{"formula": "As2SSe2", "sg": "C2/m", "xc": "PET-OMAD-S+D3(BJ) (machine-learned potential)", "volume [Å³/atom]": 20.6}
{"formula": "VAu2", "sg": "Cmcm", "case": "-1.5% biaxial strain in the (001) plane", "measured": "unstrained VAu2 (Cmcm): volume 15.93 Å³/atom (diffraction)", "xc": "PET-OMat-S (machine-learned potential)", "remark": "doubtful", "volume [Å³/atom]": 16.4}
{"formula": "Cd3Pb3Se2Te4", "sg": "Cm", "xc": "r2SCAN", "volume [Å³/atom]": 34.3}
{"formula": "Cu2Cr3SbS8", "sg": "R-3m", "xc": "SevenNet-0 (machine-learned potential)", "volume [Å³/atom]": 18.2}
{"formula": "LaTiNi2Ge2", "sg": "P-3m1", "case": "+3% biaxial strain in the (0001) plane", "xc": "r2SCAN", "volume [Å³/atom]": 18.0}
{"formula": "La3SnN2", "sg": "I4/mmm", "case": "at 2 GPa", "xc": "AM05", "volume [Å³/atom]": 23.7}
{"formula": "VMn3Se6", "sg": "R-3", "case": "-0.8% biaxial strain in the (0001) plane", "xc": "r2SCAN", "volume [Å³/atom]": 20.7}
{"formula": "HfV6P4", "sg": "P-6m2", "xc": "vdW-DF3-opt1", "volume [Å³/atom]": 13.3}
{"formula": "InAl6P7", "sg": "R3m", "case": "-2% uniaxial strain along [11-20]", "xc": "HSE06", "volume [Å³/atom]": 20.9}
{"formula": "Mo2NiPt", "sg": "Pmm2", "xc": "SevenNet-0 (machine-learned potential)", "volume [Å³/atom]": 14.5}
{"formula": "LuCoGa5", "sg": "P4/mmm", "xc": "r2SCAN", "volume [Å³/atom]": 16.4}
{"formula": "V6CrRu", "sg": "Cmmm", "case": "at 5 GPa", "xc": "PBEsol", "volume [Å³/atom]": 12.4}
{"formula": "LaTa3O9", "sg": "Pnma", "measured": "volume 12.11 Å³/atom (diffraction)", "xc": "PBEsol", "volume [Å³/atom]": 12.1}
{"formula": "CaBiSbB2O7", "sg": "R3", "xc": "PBEsol", "volume [Å³/atom]": 12.5}
{"formula": "β-Mn2V2O7", "sg": "C2/m", "case": "-2.4% biaxial strain in the (001) plane", "measured": "unstrained Mn2V2O7 (C2/m): volume 12.85 Å³/atom (diffraction)", "xc": "r2SCAN", "volume [Å³/atom]": 12.1}
{"formula": "Cr6FeCoB4", "sg": "Amm2", "xc": "PET-OMat-S (machine-learned potential)", "volume [Å³/atom]": 9.2}
{"formula": "ordered SrZn2Sn0.25Ge0.25Si1.5", "sg": "I-42m", "case": "at 2.5 GPa", "xc": "SevenNet-l3i5 (machine-learned potential)", "volume [Å³/atom]": 19.5}
{"formula": "C3Si", "sg": "Pmma", "case": "+1.5% biaxial strain in the (001) plane", "xc": "HSE06", "volume [Å³/atom]": 8.1}
{"formula": "Mg7Li", "sg": "P-6m2", "xc": "r2SCAN", "volume [Å³/atom]": 22.0}
{"formula": "C4H20B4I2N2O6", "sg": "P-1", "case": "at 3 GPa", "xc": "rVV10", "volume [Å³/atom]": 8.9}
{"formula": "Zn6Te5Se", "sg": "C2/m", "xc": "LDA", "volume [Å³/atom]": 21.6}
{"formula": "sodium tetrathioarsenate", "sg": "Pmn2_1", "xc": "PET-MAD-S 1.6 (machine-learned potential)", "volume [Å³/atom]": 27.0}
{"formula": "SrAl2SnO6", "sg": "P-3m1", "xc": "HSE06+D3", "volume [Å³/atom]": 11.9}
{"formula": "Hf3Ta2WN6", "sg": "P3m1", "case": "-3% uniaxial strain along [11-20]", "xc": "PET-MAD-S 1.6 (machine-learned potential)", "volume [Å³/atom]": 10.7}